HSEsol gives orthorhombic CsScSeTe (space group Pmm2, orthorhombic) a theoretical energy band gap of 2.2 eV.
GW (G0W0@PBE) predicts that alpha-SnSe (space group Pnma) (+1.2% shear strain between [001] and [100]) (remark: doubtful) has a theoretical energy band gap of 0.9 eV. When unstrained SnSe (orthorhombic layered, Pnma) is measured, the band gap is 0.98 eV (80 K, optical absorption).
PBEsol predicts that BaZrIn6 (space group P4/mmm) (-1% uniaxial strain along [001]) has a theoretical energy band gap of 0.0 eV.
HSE06@PBE gives tetragonal Li3PS4 (space group I-42m, tetragonal) (under biaxial strain of +1.5% in the (110) plane) a theoretical energy band gap of 3.8 eV.
PBE predicts that monoclinic Ta3Nb3C2N4 (space group Pm, monoclinic) has a theoretical energy band gap of 0.0 eV.
PBE gives Cd6SSe5 (space group P3m1) a theoretical energy band gap of 0.6 eV.
PBE+D3(BJ) gives orthorhombic SiAsCl (space group Ima2, orthorhombic) (under 1 GPa pressure) a theoretical energy band gap of 0.9 eV.
LDA gives a 2D form of GeBiSbTe4 (biaxial strain ε∥ = +4.8%) a theoretical energy band gap of 0.0 eV.